We ran MACE-MPA-0 (machine-learned potential) on orthorhombic ZnGa$_{2}$O$_{4}$ (Cmcm) (remark: without LO-TO splitting) and found that its maximum zone-center phonon frequency (no LO-TO splitting) is 623 cm^-1. Experiment gives ZnGa2O4 (Fd-3m) a highest zone-centre phonon of 706 cm⁻¹ (powder, Raman).

We ran vdW-DF2 on triclinic Nb$_{3}$Mo$_{2}$WRu$_{3}$Ni$_{3}$ (P$\bar{1}$) (remark: doubtful: it includes the strain energy of another functional's geometry) and found that its heat of formation is -0.03 eV atom⁻¹.

When orthorhombic ordered Si$_{0.5}$Ge$_{0.125}$Sn$_{0.375}$ (Amm2) is calculated with r²SCAN, the mean atomic volume is 25.6 Å³ per atom.

When cubic SrPbFeNbO$_{6}$ (F$\bar{4}$3m) is calculated with revTPSS (remark: not the ground state), the heat of formation is -2.07 eV atom⁻¹.

When tetragonal ScAu$_{2}$Sb (P4/mmm) is calculated with r²SCAN, the product of resistivity and electron mean free path in the ab plane is 14.26 10⁻¹⁶ Ω m² and the c-axis resistivity–mean free path product is 15.52 10⁻¹⁶ Ω m².

When cubic VRhCo$_{4}$ (F$\bar{4}$3m) is calculated with r2SCAN+rVV10 (remark: doubtful), the mean atomic volume is 11.8 Å³ per atom.

When tetragonal Rb$_{2}$LiTcO$_{4}$ (I$\bar{4}$) is calculated with r²SCAN, the frequency of the lowest Γ-point optical mode (negative values denote imaginary frequencies) is 80.28 cm^-1.

When monoclinic Ti$_{3}$Se$_{2}$S$_{4}$ (C2/m) (1 GPa) is calculated with BEEF-vdW, the electronic density of states near the Fermi level (within about 0.2 eV) is 0.185 states/eV per atom.